Calculations on HfVNbS6 in P3m1, No. 156 (in the unit cell of HfZrNbS6) with DFT (LDA) yield a DOS within ~0.2 eV of EF of 0.494 states/eV per atom, a spin polarization near the Fermi level of 44.75 % and a largest local magnetic moment (spin contribution) of 1.084 μB.
With r2SCAN+rVV10, we obtain for VOs2Al in Fm-3m, No. 225 a DOS within ~0.2 eV of EF of 0.177 states/eV per atom and a mean magnitude of the group velocity on the Fermi surface of 4.115 10⁵ m/s.
Calculations on NbP in P63/mmc, No. 194 (initially wurtzite) with DFT (LDA) yield a DOS within ~0.2 eV of EF of 0.487 states/eV per atom, a mean magnitude of the group velocity on the Fermi surface of 4.381 10⁵ m/s and an energy relative to the I41md phase of 517.4 meV/atom.
Calculations on epsilon-Fe2N-type W2C (-1.5% (0001) biaxial strain) with WC yield a DOS within ~0.2 eV of EF of 0.593 states/eV per atom.
Calculations on alpha-Sn with DFT-PBEsol yield a DOS within ~0.2 eV of EF of 0.069 states/eV per atom, a GH of 21.73 GPa, a VRH Young's modulus of 55.58 GPa, a second-order elastic constant C11 of 62.23 GPa, a second-order elastic constant C12 of 31.67 GPa and a second-order elastic constant C44 of 27.52 GPa. Experimentally, it has a C11 of 69 GPa (gray tin, 300 K), a C12 of 29 GPa (diamond) and a C44 of 36.2 GPa (inelastic neutron scattering). Experimentally, Sn (I41/amd) has a Young's modulus of 45 GPa (approximate). Experimentally, Sn (β, I41/amd) has a shear modulus of 18 GPa.
Calculations on Be in P63/mmc, No. 194 with DFT-PBE yield a DOS within ~0.2 eV of EF of 0.068 states/eV per atom.
Calculations on PbBiInTe4 in I-4m2 with DFT-PBEsol (remark: doubtful) yield a DOS within ~0.2 eV of EF of 0.292 states/eV per atom.
Calculations on NbRu2Al in Fm-3m with PW91 yield a DOS within ~0.2 eV of EF of 0.075 states/eV per atom.
Calculations on cubic perovskite CaFeO3 with DFT-PBEsol yield a DOS within ~0.2 eV of EF of 0.225 states/eV per atom and a spin polarization near the Fermi level of -33.71 %.
Calculations on C54-TiSi2 (-1.2% uniaxial deformation along [010]) with PW91 (remark: doubtful: the average over energy may be far from the value at the Fermi level itself, and can even change the other way) yield a DOS within ~0.2 eV of EF of 0.369 states/eV per atom.
With DFT-r2SCAN, we obtain for tetrataenite (NiFe) a DOS within ~0.2 eV of EF of 0.620 states/eV per atom, a mean magnitude of the group velocity on the Fermi surface of 4.945 10⁵ m/s, a spin polarization near the Fermi level of -52.24 % and a largest local magnetic moment (spin contribution) of 2.937 μB. Experiment gives Fe0.5Ni0.5 (alloy, Fm-3m) an ordered moment of 2.54 μB (single crystal, for Fe, 300 K, disordered, neutron scattering).
With DFT-PBEsol, we obtain for Sn3Ge in C2/m a DOS within ~0.2 eV of EF of 0.447 states/eV per atom.
With DFT-r2SCAN, we obtain for Cu a DOS within ~0.2 eV of EF of 0.282 states/eV per atom and a mean magnitude of the group velocity on the Fermi surface of 11.55 10⁵ m/s.
Calculations on WVSi2 in Pmc21 (on the lattice of WTiSi2) with DFT (LDA) yield a DOS within ~0.2 eV of EF of 0.880 states/eV per atom, a spin polarization near the Fermi level of 2.55 % and a largest local magnetic moment (spin contribution) of 0.141 μB.
Calculations on HfZrAs3Se in P4mm, No. 99 with DFT-r2SCAN yield a DOS within ~0.2 eV of EF of 0.167 states/eV per atom.
Calculations on double perovskite Ba2LaIrO6 in R-3, No. 148 (+2.4% (0001) biaxial strain) with rSCAN yield a DOS within ~0.2 eV of EF of 0.276 states/eV per atom, a spin polarization near the Fermi level of -99.97 % and a largest local magnetic moment (spin contribution) of 1.209 μB.
Calculations on CaBiI in Fmmm, No. 69 with DFT-r2SCAN yield a DOS within ~0.2 eV of EF of 0.244 states/eV per atom.
With revPBE, we obtain for NaCaNbBiO6 in F-43m, No. 216 a DOS within ~0.2 eV of EF of 0.171 states/eV per atom.
Calculations on CdPbAsCl in P3m1, No. 156 (in the unit cell of CdPbPCl) with rev-vdW-DF2 yield a DOS within ~0.2 eV of EF of 0.195 states/eV per atom.
With DFT-PBEsol, we obtain for TaNbN in Cm, No. 8 (+1.5% (001) biaxial strain) a DOS within ~0.2 eV of EF of 0.370 states/eV per atom, a strain energy of 7.953 meV/atom and an average in-plane stress (σxx + σyy)/2 (tensile > 0) of 6.851 GPa.
Calculations on LaPbAlNbO6 in F-43m, No. 216 (+2% (111) biaxial strain) with DFT-PBE yield a DOS within ~0.2 eV of EF of 0.518 states/eV per atom, a strain energy of 6.087 meV/atom and an average in-plane stress (σxx + σyy)/2 (tensile > 0) of 4.321 GPa.
Calculations on Ge2SbGaTe5 in P3m1, No. 156 (+1.5% equibiaxial strain in (0001), other strain components zero) with DFT (LDA) yield a DOS within ~0.2 eV of EF of 0.249 states/eV per atom, a strain energy of 4.244 meV/atom and an average in-plane stress (σxx + σyy)/2 (tensile > 0) of 1.630 GPa.
With WC, we obtain for LiInAuSn in F-43m, No. 216 a DOS within ~0.2 eV of EF of 0.461 states/eV per atom.
With DFT-PBE, we obtain for zincblende NbN a DOS within ~0.2 eV of EF of 0.674 states/eV per atom.